In the lab, C30H18 (P21/c) shows a volume of 9.30 Å³/atom (100 K, diffraction). We ran rVV10 on C$_{30}$H$_{18}$ [P2$_{1}$/c, monoclinic] and found that its V/N is 9.1 Å^3/atom.

When Hf3ZrO8 [Pm] is calculated with DFT (r2SCAN), the V/N is 9.9 Å^3/atom.

We ran DFT (LDA) on Tl2TeCl4Br2 [I4/mmm] and found that its softest optical mode frequency at q = 0 (negative if unstable) is -58.16 cm⁻¹.

When Sr$_{2}$ScNbO$_{6}$ [C2/m, monoclinic] is calculated with hybrid DFT (HSE06), the calculated density is 5.198 g/cm³, the avg. NN distance r$_{NN}$ is 2.100 Å, the unit-cell parameter a is 9.843 Å, the unit-cell parameter b is 5.695 Å, the c-axis lattice parameter is 5.721 Å and the cell angle beta (conventional cell) is 125.4 °.

When Au$_{5}$Sn [R32, rhombohedral] ((0001) biaxial strain, ε = +3%) is calculated with mBEEF (remark: doubtful: the k-mesh, or the interpolation on it, may be too coarse), the DOS within ~0.2 eV of E$_{F}$ is 0.329 states/eV per atom.

When La$_{4}$Rh$_{2}$Cu$_{3}$Au [Cm, monoclinic] ((001) biaxial strain, ε = +2%) is calculated with vdW-DF-C09, the DOS within ~0.2 eV of E$_{F}$ is 0.632 states/eV per atom.

When Mn$_{5}$Si$_{2}$Al [I4/mmm, tetragonal] is calculated with rVV10, the softest optical mode frequency at q = 0 (negative if unstable) is 175.7 cm⁻¹.

When In$_{2}$Al$_{3}$AsBi$_{4}$ [R3m, rhombohedral] is calculated with optB88-vdW, the calculated band gap E$_{g}$ is 0.00 eV.

When PbSn2S3 [P-3m1] (-2.25% uniaxial strain along [1-100]) is calculated with HSEsol, the calculated band gap E$_{g}$ is 0.00 eV.

When CdPbO$_{3}$ [R$\bar{3}$, rhombohedral] is calculated with SevenNet-0 (machine-learned potential), the softest optical mode frequency at q = 0 (negative if unstable) is 79.46 cm⁻¹.

When Ba$_{5}$Ga$_{6}$ [P$\bar{6}$m2, hexagonal] is calculated with PET-OMat-S (machine-learned potential), the Hill shear modulus is 14.80 GPa, the Young's modulus (Voigt–Reuss–Hill average) is 37.12 GPa, the elastic constant C$_{11}$ is 45.38 GPa, the elastic constant C$_{12}$ is 10.97 GPa, the elastic constant C$_{13}$ is 15.70 GPa and the elastic constant C$_{33}$ is 52.88 GPa.

When nitronium nitrate (dinitrogen pentoxide) (under 2 GPa) is calculated with G0W0+BSE (remark: doubtful: the reference from which the result counts may be unsound), the E$_{b}$^exc of the direct-exciton ground state is 1.830 eV.

We ran LC-ωPBE on ordered ZrSnS$_{3.5}$Se$_{0.5}$ [Cm, monoclinic] and found that its calculated smallest direct gap is 5.594 eV.

When SrMnAs [P4/nmm, tetragonal] (under 4.5 GPa) is calculated with HSEsol (remark: doubtful: it relaxed to a cell whose proportions differ from the given one's by over 8%), the bulk modulus K is 65 GPa.

We ran DFT (r2SCAN) on ordered Ti$_{0.5}$Zr$_{0.5}$O$_{2}$ [C2/m, monoclinic] and found that its mean distance d$_{avg}$ of the 6 nearest atoms from the Zr site is 2.114 Å.

We ran DFT (r2SCAN) on ordered Sc$_{0.25}$Ga$_{0.5}$Al$_{0.25}$N [Pmm2, orthorhombic] (remark: doubtful) and found that its hole conductivity effective mass (directional harmonic mean) is 1.369 mₑ.

We ran PET-OMat-S (machine-learned potential) on KAgCl$_{3}$ [C2/c, monoclinic] (remark: doubtful: it relaxed to a cell whose proportions differ from the given one's by over 8%) and found that its softest optical mode frequency at q = 0 (negative if unstable) is 41.44 cm⁻¹.

We ran PET-OMat-S (machine-learned potential) on Ta$_{2}$Al$_{3}$Ti$_{2}$ [R$\bar{3}$m, rhombohedral] and found that its softest optical mode frequency at q = 0 (negative if unstable) is 87.47 cm⁻¹.

We ran PET-MAD-S 1.6 (machine-learned potential) on NbVO$_{5}$ [P4/nmm, tetragonal] and found that its V/N is 13.5 Å^3/atom.

When MgAg$_{2}$SnTe$_{3}$Se [Ama2, orthorhombic] is calculated with PBE0 (remark: doubtful: it includes the strain energy of another functional's geometry), the ΔE relative to the Cm ordered structure (50% unlike pairs) is 3.485 meV atom⁻¹.

When HfGeSi4N8 [Pm] is calculated with GFN1-xTB (tight binding), the bulk modulus K is 155 GPa.

We ran GAM on Zr$_{3}$Sc$_{3}$Rh$_{4}$In$_{6}$ [Amm2, orthorhombic] and found that its DOS within ~0.4 eV of E$_{F}$ is 0.653 states/eV per atom.

We ran PET-MAD-S 1.6+D3(BJ) (machine-learned potential) on C$_{4}$N$_{4}$O$_{4}$Sn [P2$_{1}$/c, monoclinic] and found that its V/N is 14.2 Å^3/atom.

We ran hybrid DFT (HSE06) on NbMo$_{3}$SSe$_{7}$ [P3m1, trigonal] and found that its calculated band gap E$_{g}$ is 0.00 eV.

We ran DFT-PBEsol on NpSi2 [C2/c] (+4.5% biaxial strain in the (001) plane) and found that its V/N is 18.6 Å^3/atom.

Measurements on NiTi (Pm-3m) find a density of 6.45 g/cm³ (austenite, typical value for wire) and a = 2.996 Å (cubic, X-ray diffraction). We ran DFT-PBEsol on B2 NiTi [Pm-3m] and found that its calculated density is 6.762 g/cm³, its avg. NN distance r$_{NN}$ is 2.571 Å, its unit-cell parameter a is 2.969 Å and its mean distance d$_{avg}$ of the 8 nearest atoms from the Ti site is 2.571 Å.

When Sn$_{3}$Si$_{4}$Ge$_{7}$ [R3m, rhombohedral] (R3m-ordered, unlike-pair fraction 29%) is calculated with GFN1-xTB (tight binding) (remark: without LO-TO splitting), the top zone-centre optical mode is 345 cm⁻¹.

We ran PET-OMAD-S (machine-learned potential) on HfRh$_{5}$ [Cmmm, orthorhombic] (under 8 GPa) and found that its V/N is 13.9 Å^3/atom.

When HfSnS$_{2}$Te$_{2}$ [Imma, orthorhombic] ((001) biaxial strain, ε = -1.2%) is calculated with SCAN, the DOS within ~0.4 eV of E$_{F}$ is 0.279 states/eV per atom.

We ran hybrid DFT (HSE06) on Sc$_{2}$YS [R$\bar{3}$m, rhombohedral] and found that its V/N is 24.0 Å^3/atom.

We ran PET-OMat-S (machine-learned potential) on Ca$_{2}$MgPt$_{4}$Ge$_{3}$ [P$\bar{4}$m2, tetragonal] and found that its bulk modulus K is 97 GPa.

When LaPd2Al2 [P4/nmm] is calculated with optPBE-vdW, the V/N is 20.1 Å^3/atom.